r2SCAN+D3(BJ) gives Na<sub>2</sub>Ga<sub>2</sub>S<sub>3</sub>Se [#160] a V/N of 25.1 Å³ per atom.
r2SCAN+D3(BJ) predicts that Pd<sub>2</sub>AgCu<sub>3</sub> [#70] has an electronic density of states near the Fermi level (within about 0.4 eV) of 0.332 states/eV per atom and a ΔE relative to I4/mmm of 32.66 meV/atom.
GGA-PBEsol gives an isolated sheet of In<sub>3</sub>GaTe<sub>4</sub> (-1.5% uniaxial strain along the shortest lattice vector) (remark: doubtful) an electron affinity of 3.97 eV.
rVV10 predicts that C<sub>6</sub>H<sub>6</sub>N<sub>2</sub>OS<sub>2</sub> [#4] (at a pressure of 0.5 GPa) has a frequency of the lowest Γ-point optical mode (negative values denote imaginary frequencies) of 56.64 cm⁻¹.
HISS gives Co<sub>4</sub>Au [#87] (ferromagnetically ordered) a magnetization M of 1.52 μB/atom.
GGA-PBEsol predicts that CuCo<sub>2</sub>Ni [#119] has a volumetric mass density of 9.396 g/cc, a nearest-neighbor distance averaged over all atoms of 2.460 Å, a unit cell dimension a of 3.508 Å, a length of lattice vector c of 6.897 Å and a mean Cu-site bond distance (CN = 12) of 2.467 Å.
r²SCAN gives LaCoNb<sub>2</sub>O<sub>7</sub>Cl [#123] an electronic density of states near the Fermi level (within about 0.4 eV) of 0.239 states/eV per atom, a spin polarization near E<sub>F</sub> of -97.39 % and a largest single-site spin moment (m<sub>max</sub>) of 2.664 μ_B. As measured, it has an ordered moment of 3.5 μB (for Co, neutron powder diffraction).
LDA gives TiCu<sub>3</sub> [#225] an electronic density of states near the Fermi level (within about 0.2 eV) of 0.774 states/eV per atom and a mean Fermi speed of 3.259 10⁵ m/s.
r²SCAN predicts that TiMoInC [#186] has a unit cell dimension a of 3.104 Å, a length of lattice vector c of 14.04 Å, a volumetric mass density of 7.673 g/cc and a nearest-neighbor distance averaged over all atoms of 2.325 Å.
HSE06 gives BaCaMnO<sub>4</sub> [#107] a magnetization M of 0.00 μB/atom.
rev-vdW-DF2 predicts that Ag<sub>2</sub>HfCl<sub>6</sub> [#148] has a Debye temperature from elastic constants of 147.0 K.
HSE06 predicts that Hf<sub>2</sub>Co [#140] has an electronic density of states near the Fermi level (within about 0.2 eV) of 0.718 states/eV per atom.
LAK gives ScGaN<sub>2</sub> [#8] an E<sub>f</sub> of -1.09 eV/atom.
r²SCAN gives V<sub>3</sub>PO<sub>7</sub> [#160] (parallel spins) a largest single-site spin moment (m<sub>max</sub>) of 1.517 μ_B.
GGA-PBEsol predicts that GdF3 [P63/m] has a magnetization M of 1.75 μB/atom. When GdF3 (Pnma) is measured, the saturation moment per atom is 1.75 μB (powder, 2 K, VSM magnetometry).
GGA-PBEsol predicts that Li<sub>4</sub>Sc<sub>3</sub>InTe<sub>8</sub> [#12] has an E<sub>f</sub> of -1.00 eV/atom.
GGA-PBEsol predicts that Sr<sub>2</sub>NiTeO<sub>6</sub> [#71] (parallel spins) has a largest single-site spin moment (m<sub>max</sub>) of 1.460 μ_B.
HSE06 predicts that Ag<sub>2</sub>InSbSe<sub>4</sub> [#40] has a relative energy E<sub>rel</sub> (reference: I-4 ordering) of -16.80 meV/atom.
PET-OMat-S (machine-learned potential) gives CaCo<sub>3</sub>SiGe<sub>3</sub>O<sub>12</sub> [#148] a second-order elastic constant C<sub>44</sub> of 107.7 GPa, a ν<sub>H</sub> of 0.259, a speed of sound (longitudinal, polycrystalline) of 7.804 km/s, a shear sound speed (polycrystalline) of 4.454 km/s and a Debye temperature from elastic constants of 692.2 K.
GGA-PBEsol predicts that rock-salt RbF [Fm-3m] (+1% uniaxial strain along [110]) has a volumetric mass density of 3.923 g/cc, a nearest-neighbor distance averaged over all atoms of 2.800 Å, a shortest F–neighbor distance in the first coordination shell of 2.800 Å, a maximum distance from F to its first-shell neighbors of 2.810 Å and a mean transverse strain ε<sub>trans</sub> of -0.338 %. As measured, unstrained RbF (NaCl structure, Fm-3m) has a density of 3.8665 g/cm³.
LDA gives RbHfBr<sub>3</sub> [#194] an electronic density of states near the Fermi level (within about 0.2 eV) of 0.489 states/eV per atom.
MACE-MPA-0 (machine-learned potential) predicts that Cu5Zn4In [P4/mmm] has a frequency of the lowest Γ-point optical mode (negative values denote imaginary frequencies) of 50.90 cm⁻¹.
r²SCAN gives Ca<sub>4</sub>ZnCu<sub>5</sub>Ga<sub>2</sub> [#38] an electronic density of states near the Fermi level (within about 0.4 eV) of 0.409 states/eV per atom.
r2SCAN-L gives TiCoRhSi [#65] an electronic density of states near the Fermi level (within about 0.4 eV) of 0.648 states/eV per atom.